{"formula": "Heusler TiCo2Al", "sg": "Fm-3m", "case": "(110) surface, 4.1 Å film", "xc": "WC", "magnetic moment [Bohr magnetons per atom]": 0.00}
{"formula": "AuInBi", "sg": "P63mc", "xc": "DFT-PBEsol", "volume per atom [Å³/atom]": 26.0}
{"formula": "TiPd14Sn", "sg": "P4/mmm", "xc": "rev-vdW-DF2", "mean density of states in a window of roughly ±0.4 eV centred on E_F [states/eV per atom]": 1.021}
{"formula": "Pt2CuIn4", "sg": "R-3m", "xc": "WC", "mean density of states in a window of roughly ±0.2 eV centred on E_F [states/eV per atom]": 0.445}
{"formula": "(100)-oriented Pd3Ag8 surface", "sg": "C2/m", "case": "8.6 Å thick layer", "xc": "mBEEF", "mean density of states in a window of roughly ±0.2 eV centred on E_F [states/eV per atom]": 0.245}
{"formula": "AlGaSbAs", "sg": "Cmmm", "xc": "mTASK", "CBM effective mass [m_e]": 0.11}
{"formula": "Mg2RuCoSb2", "sg": "C2/c", "case": "substitutional aluminum impurity at the cobalt site, 1/4 substitution", "xc": "hybrid DFT (HSE06)", "remark": "doubtful: it includes the strain energy of another functional's geometry", "substitution energy E_sub [eV]": -1.21}
{"formula": "scandium thiophosphate", "case": "substitutional lead impurity at the scandium site in a sheet, 1/6 substitution", "xc": "r2SCAN+rVV10", "E_vac − E_VBM [eV]": 6.56}
{"formula": "Ba3LaSn2O9", "sg": "P-3m1", "case": "neutral vacancy on the barium sublattice (site 1 of 2), 30 atoms/cell", "xc": "HISS", "mean density of states in a window of roughly ±0.4 eV centred on E_F [states/eV per atom]": 0.620}
{"formula": "In4GaP2Sb3", "sg": "P1", "case": "substitutional zinc impurity at the indium site (site 1 of 4), 1/16 substitution", "xc": "DFT (LDA)", "remark": "doubtful: it includes the strain energy of another functional's geometry", "substitution energy E_sub [eV]": 0.24}
{"formula": "ZnCr2SnO6", "sg": "R3", "case": "neutral vacancy on the chromium sublattice (site 2 of 2), 40 atoms/cell", "xc": "hybrid DFT (HSE06)", "average outward displacement of the defect's nearest neighbors [Å]": 0.213, "greatest distance moved by any host atom [Å]": 0.247}
{"formula": "(100)-oriented FrCuO surface", "sg": "Cmcm", "case": "6.1 Å thick layer", "xc": "PET-MAD-S 1.6 (machine-learned potential)", "γ_surf [J m-2]": 0.17}
{"formula": "Pb2Sn3HgTe6", "sg": "P-1", "case": "neutral vacancy on the tin sublattice (site 1 of 2), 36 atoms/cell", "xc": "DFT (r2SCAN)", "average outward displacement of the defect's nearest neighbors [Å]": 0.200, "greatest distance moved by any host atom [Å]": 0.446}
{"formula": "Sn3Bi6Sb2As", "sg": "C2/m", "xc": "DFT-PBEsol", "remark": "doubtful: the cell and its end members may not have kept one structure", "E_mix (ref. SnBi2Sb and SnBi2As, both R-3m) [meV atom⁻¹]": 3.442}
{"formula": "CoNi4Cu3", "sg": "P2/m", "xc": "hybrid DFT (HSE06)", "mean density of states in a window of roughly ±0.4 eV centred on E_F [states/eV per atom]": 0.262, "spin polarisation in the vicinity of the Fermi level [%]": -21.75, "highest spin moment of any atom [μB]": 2.130}
{"formula": "(111)-oriented Ti6In2O surface", "sg": "Fm-3m", "case": "14.3 Å thick layer", "xc": "r2SCAN+rVV10", "γ_surf [J m-2]": 2.29}
{"formula": "Tl2HgSiTe4", "sg": "I-42m", "case": "neutral H interstitial, 32-atom cell", "xc": "DFT (r2SCAN)", "total magnetic moment per cell [μB]": 1, "highest spin moment of any atom [μB]": 0.169}
{"formula": "TiNb2Mn3", "sg": "P4/mmm", "case": "(110) surface, 6.4 Å film", "xc": "AM05", "mean density of states in a window of roughly ±0.2 eV centred on E_F [states/eV per atom]": 1.060, "spin polarisation in the vicinity of the Fermi level [%]": -38.34, "highest spin moment of any atom [μB]": 1.690}
{"formula": "epsilon-FeSi", "sg": "P213", "case": "Os substituting for Fe, 1 in 16", "xc": "PET-OMat-S (machine-learned potential)", "substitution energy E_sub [eV]": 0.48}
{"formula": "(10-10)-oriented Pd7Cu4Ga surface", "sg": "P-3m1", "case": "3.7 Å thick layer", "xc": "DFT (r2SCAN)", "mean density of states in a window of roughly ±0.2 eV centred on E_F [states/eV per atom]": 0.540}
{"formula": "GaAlS3", "sg": "Pnma", "case": "neutral vacancy on the aluminum sublattice, 40 atoms/cell", "xc": "optB86b-vdW", "remark": "doubtful: the cell, or its vacuum, may be too small for this result", "total magnetic moment per cell [μB]": 1.002, "highest spin moment of any atom [μB]": 0.130}
{"formula": "(11-20)-oriented CuAl4 surface", "sg": "R-3m", "case": "11.2 Å thick layer", "xc": "PET-OMAD-S (machine-learned potential)", "γ_surf [J m-2]": 1.14}
{"formula": "(001)-oriented α-silver metavanadate surface", "case": "5.3 Å thick layer", "xc": "HISS", "E_vac − E_VBM [eV]": 8.52}
{"formula": "(001)-oriented NiAu2 surface", "sg": "C2/m", "case": "6.7 Å thick layer", "xc": "DFT-PBEsol", "magnetic moment [Bohr magnetons per atom]": 0.12}
{"formula": "CdCl2-type cadmium bromide", "xc": "rev-vdW-DF2", "calculated min. direct gap [eV]": 2.732, "expt.": "optical gap 4.96 eV (lowest exciton absorption band)"}
{"formula": "VGa2Al8", "sg": "P-1", "case": "(001) surface, 6.9 Å film", "xc": "hybrid DFT (HSE06)", "vacuum work function [eV]": 4.47}
{"formula": "hexagonal tungsten carbide", "case": "substitutional manganese impurity at the tungsten site, 1/18 substitution", "xc": "DFT-PBEsol", "mean density of states in a window of roughly ±0.4 eV centred on E_F [states/eV per atom]": 0.158}
{"formula": "Sc8CdAg3", "sg": "C2/m", "xc": "DFT-PBEsol", "volume per atom [Å³/atom]": 21.4}
{"formula": "MgRu6As4", "sg": "P-6m2", "case": "substitutional gold impurity at the ruthenium site (4-fold site), 1/18 substitution", "xc": "MGGAC", "mean density of states in a window of roughly ±0.4 eV centred on E_F [states/eV per atom]": 0.515}
{"formula": "In2SbSe", "sg": "C2/m", "xc": "HSE12s+SOC", "volume per atom [Å³/atom]": 26.3}
{"formula": "RbLiPbCl6", "sg": "P312", "xc": "DFT-PBEsol", "static ε_r": 6.6}
{"formula": "Ba2CuGa3Al4", "sg": "P-4m2", "case": "neutral Ba vacancy, 30-atom cell", "xc": "optB88-vdW", "mean density of states in a window of roughly ±0.4 eV centred on E_F [states/eV per atom]": 0.396}